Compound	Space group	Case	Theory	Remark	Result	experimental value
hexagonal FeInO$_{3}$	-	-	r2SCAN	-	modulus of rigidity 74 GPa; Young's modulus 196 GPa	-
orthorhombic V$_{3}$GeN	Cmcm	-	PBEsol	-	formation energy per atom -0.8 eV atom⁻¹	-
Ba3Lu2O6	Cmce	-	HSE06	-	theoretical minimum direct band gap 3.91 eV; bandgap calculated with spin–orbit coupling (SOC) 3.91 eV; calculated density 7.17 g/cm3; formation energy with respect to competing phases 20 meV atom⁻¹	-
hexagonal Sc$_{2}$SiTe	P6$_{3}$/mmc	-	r2SCAN	-	calculated density 4.40 g/cm3; formation energy with respect to competing phases 26 meV atom⁻¹; cohesive energy (E$_{coh}$) 4.84 eV atom⁻¹; total density of states (TDOS) at E$_{F}$ 0.17 per eV per atom	-
orthorhombic Sc$_{3}$Ge$_{4}$	Cmcm	-	PBEsol, harmonic	-	lowest non-acoustic phonon frequency at Γ using the PBEsol functional (negative values denote imaginary modes) 66 1/cm; highest zone-centre vibrational frequency in PBEsol neglecting LO–TO splitting 280 1/cm; lowest phonon frequency at cell-doubling q-points (PBEsol, negative if imaginary) -23 1/cm; most negative imaginary-mode wavenumber calculated with the PBEsol functional (0 if none) -23 1/cm; PBEsol highest phonon frequency ω$_{max}$ 280 1/cm	-
(211)-oriented tetragonal ThAgSn$_{2}$ surface	P4/mmm	-	r2SCAN	-	vacuum work function 3.6 eV	-
Mg2CdZnS4	I-42m	-	r²SCAN+rVV10	-	bulk modulus 66 GPa	-
cubic cobalt (Co)	Fm-3m	gap: HSE06, wavelength: 193, period: 100, width: 30, height: 150	an index that was given by hand	with an index that was given by hand	wire-grid extinction ratio (ER) at λ = 193 nm 18.0 dB; optical transmission through the wire-grid polarizer (WGP) at 193 nm 27 %; 193 nm refractive index (RI) of the film 1.57; film k at 193 nm 1.30	-
tetragonal Ta$_{3}$Si$_{2}$	P4/mbm	-	r2SCAN	-	calculated density 12.74 g/cm3; formation energy with respect to competing phases 44 meV atom⁻¹; cohesive energy (E$_{coh}$) 7.25 eV atom⁻¹; total density of states (TDOS) at E$_{F}$ 0.57 per eV per atom	-
orthorhombic Ba$_{3}$AlP$_{3}$	Cmce	-	r2SCAN	-	cell volume per atom 31 Å³ per atom	volume 30.23 Å³/atom (200 K, diffraction)
orthorhombic BaCu$_{2}$O$_{4}$	Cmmm	-	r²SCAN+U	-	total magnetic moment per atom 0.0 Bohr magnetons per atom	-
tetragonal CuAlGeS$_{4}$	I-4	-	HSE06	-	total magnetic moment per atom 0.0 Bohr magnetons per atom	-
orthorhombic LaMoO$_{3}$	Pnma	temperature: 300, grain: 50	r²SCAN+U	-	four-phonon contribution to the total scattering rate of heat-carrying phonons at room temperature (BTE, r2SCAN+U) 8.3 %; mean free path at which the normalized cumulative κ$_{ph}$ reaches 0.5 at room temperature in r²SCAN+U BTE calculations 46.4 nm; r2SCAN+U lattice thermal conductivity at room temperature for a grain size of 50 nm, normalized to the bulk value 57.9 %	-
rhombohedral Cs$_{3}$Ag$_{3}$P$_{2}$	R-3m	-	PBEsol, with HSE06's band energies	-	relative contribution of acoustic modes to the resistivity of holes, to the nearest 5% 5 %; τ$_{m}$ (holes) 4 fs; hole mobility parallel to the c axis of a uniaxial crystal 6 cm2/V·s; full-matrix-element hole mobility along the axis where it is largest 6 cm2/V·s; magnitude of the thermoelectric power α for hole doping of 10¹⁸ cm⁻³ within that model 610 uV/K; HSE06 valence-band density-of-states mass 3.97 mₑ	-
cubic Ti$_{3}$WN$_{4}$	Pm-3m	-	r2SCAN	-	bulk modulus 322 GPa	-
monoclinic Y$_{5}$Mo$_{2}$O$_{12}$	C2/m	-	r2SCAN	the magnetic order is undecided	total magnetic moment per atom 0.1 Bohr magnetons per atom	-